Formula	Space group	System	Method	Remark	Result	lab value
Co2NiCu2Al5	P4mm	-	GGA-PBEsol	-	net moment 0.07 μB per atom	-
rhombohedral BiFeO3	R3c	+1.6% uniaxial strain along [0001]	HSE	not the ground state	largest spin moment on one atom 4.044 μB	unstrained BiFeO3 (rhombohedrally distorted perovskite, R3c): ordered moment = 4.11 μB (single crystal, for Fe)
ordered W1.5Mo1.5BP	Amm2	-	PET-MAD-S 1.6 (machine-learned potential)	without LO-TO splitting	top optical phonon 641 cm⁻¹	-
LiBiO2	R-3m	-	r2SCAN+SOC	-	mean electron mass 0.40 electron masses	-
hexagonal NiTe	-	-	DFT-LDA	doubtful	density of states within about 0.2 eV of the Fermi level 0.590 states/eV per atom; mean Fermi velocity 4.666 10⁵ m/s	-
wurtzite InAs	-	-	GFN1-xTB (tight binding)	-	elastic constant C44 11.23 GPa; Poisson's ratio (Hill average) 0.373; Vickers hardness (empirical estimate) 2.213 GPa; longitudinal speed of sound in a polycrystal 3.599 km/s; transverse speed of sound in a polycrystal 1.617 km/s; elastic Debye temperature 178.6 K	InAs (F-43m): Poisson's ratio = 0.3, longitudinal speed of sound = 4.35 km/s, transverse speed of sound = 2.35 km/s; InAs (sphalerite, F-43m): Vickers hardness = 3.3 GPa, Debye temperature = 249 K (0 K)
MgSnSeTe	P-6m2	-	r2SCAN+rVV10	-	energy of formation -0.46 eV per atom	-
Y3Sc2GaN6	Cm	-	SevenNet-0 (machine-learned potential)	-	lowest optical phonon at the zone centre (negative if imaginary) 47.34 cm⁻¹	-
MnCuZn2	P4/mmm	-	DFT-LDA	-	net moment 0.56 μB per atom	-
diamond cubic Si	Fd-3m	-	GGA-PBEsol	-	volume 20.1 Å³ per atom	volume = 20.02 Å³/atom (300 K, diffraction)
PbHgSTe	R3m	-	HSE	-	calculated smallest direct gap 0.560 eV	-
FeCoNi2	Pmmm	under biaxial strain of -3% in the (001) plane, other dimensions fixed	revPBE	-	net moment 1.37 μB per atom	-
CdSnO2	P4/nmm	under 2 GPa	rev-vdW-DF2	-	volume 15.6 Å³ per atom	-
GaAlO3	R3	under biaxial strain of +3% in the (0001) plane, other dimensions fixed	GGA-PBEsol	-	mean distance to the nearest neighbour 1.923 Å; shortest distance from Al to its first shell of neighbours 1.895 Å; longest distance from Al to its first shell of neighbours 2.031 Å	-
B2 TaMo	-	(111) in-plane biaxial strain of +0.5%	GGA-PBE	-	lowest optical phonon at the zone centre (negative if imaginary) 218.0 cm⁻¹	-
IrCu	Cmmm	-	MACE-MPA-0 (machine-learned potential)	-	lowest optical phonon at the zone centre (negative if imaginary) -88.89 cm⁻¹	-